Simulation summary

crystal & space group & system & functional & volume [Å³/atom] & measured \\
\hline
NbWTe4 & No. 187 & - & rev-vdW-DF2 & 26.1 & - \\
HfTiCN & #123 & - & RPBE & 11.4 & - \\
InTaC2 & P63mc & - & PET-OMAD-S (machine-learned potential) & 15.1 & - \\
Sn$_{3}$SiGe$_{2}$ & #44 & -1% biaxial strain in the (001) plane & PBE & 29.1 & - \\
MoHf$_{2}$N$_{3}$ & #71 & at 12 GPa & PBE & 10.8 & - \\
Ga$_{2}$InPSb$_{2}$ & #119 & - & PET-MAD-S 1.6 (machine-learned potential) & 27.7 & - \\
TiSrO$_{3}$ & #99 & - & MACE-MPA-0 (machine-learned potential) & 12.3 & TiSrO3 (Pm-3m): volume = 11.85 Å³/atom (diffraction) \\
Janus SnSSe & - & +1.5% biaxial strain in the (0001) plane & PET-MAD-S 1.6+D3(BJ) (machine-learned potential) & 24.8 & - \\
PtSeTe & #156 & - & rev-vdW-DF2 & 22.6 & - \\
rutile-type MgH$_{2}$ & - & at 4 GPa & PBE+D4 & 9.2 & MgH2 (P42/mnm) at ambient pressure: volume = 10.27 Å³/atom (diffraction) \\
NiAs-type NiSb & - & +2% biaxial strain in the (0001) plane & PET-MAD-S 1.6 (machine-learned potential) & 17.5 & unstrained NiSb (P63/mmc): volume = 17.28 Å³/atom (diffraction) \\
cubic FeNaCs$_{2}$F$_{6}$ & #225 & - & PBEsol & 16.3 & volume = 16.68 Å³/atom (diffraction) \\